First-principles data

CaTlScN2 (R3m) / GGA-PBEsol / density: 6.760 g cm⁻³ / average nearest-neighbor distance: 2.259 Å / length of lattice vector a: 3.403 Å / c lattice constant: 23.32 Å / average distance from the Sc site to its 3 nearest neighbors: 2.123 Å
orthorhombic CoCdO2 (Cmmm, no. 65) / GGA-PBE / magnetization M: 0.00 μ_B/atom
trigonal ZrHfGeO6 (P3m1, no. 156) / PBEsol+U / hole effective mass (harmonic mean over directions): 0.965 m0
Sn2PbBaF8, 2D form, +3% equibiaxial in-plane strain / GGA-PBE / CBM depth below vacuum: 1.69 eV
tetragonal Ti2CaBaO6 (P4/mmm, no. 123), strained +3.6% in shear between [110] and [001] / RPBE (remark: doubtful) / hole effective mass (harmonic mean over directions): 1.206 m0
orthorhombic Ga2AsSb (Pmm2, no. 25), (100)-plane biaxial strain: +1.2% / GGA-PBE / energy relative to the unstrained structure: 2.622 meV/atom / mean in-plane stress (negative in compression): 1.362 GPa
body-centered cubic potassium / r²SCAN / C44: 2.66 GPa / ν_H: 0.333; vs experiment: C44 = 1.88 GPa (cubic, single crystal, 295 K), Poisson's ratio = 0.35 (bcc, polycrystal, derived from measured elastic moduli)
GaPO4 (I-4), +3.6% uniaxial strain along [110] / rSCAN (remark: doubtful) / hole effective mass (harmonic mean over directions): 4.948 m0
orthorhombic ZrHf2Y (Pmm2, no. 25) / GGA-PBEsol (remark: without LO-TO splitting) / ω_max(Γ): 175 cm^-1
orthorhombic HFeS2 (Pnnm, no. 58) / WC / atomic volume: 11.6 Å3/atom
NiAs-type titanium arsenide, (0001)-plane biaxial strain: +1.6% / PET-MAD-S 1.6 (machine-learned potential) / atomic volume: 18.1 Å3/atom
rock-salt CaS (Fm-3m) / MS2 / atomic volume: 23.1 Å3/atom; vs experiment: volume = 23.03 Å³/atom (diffraction)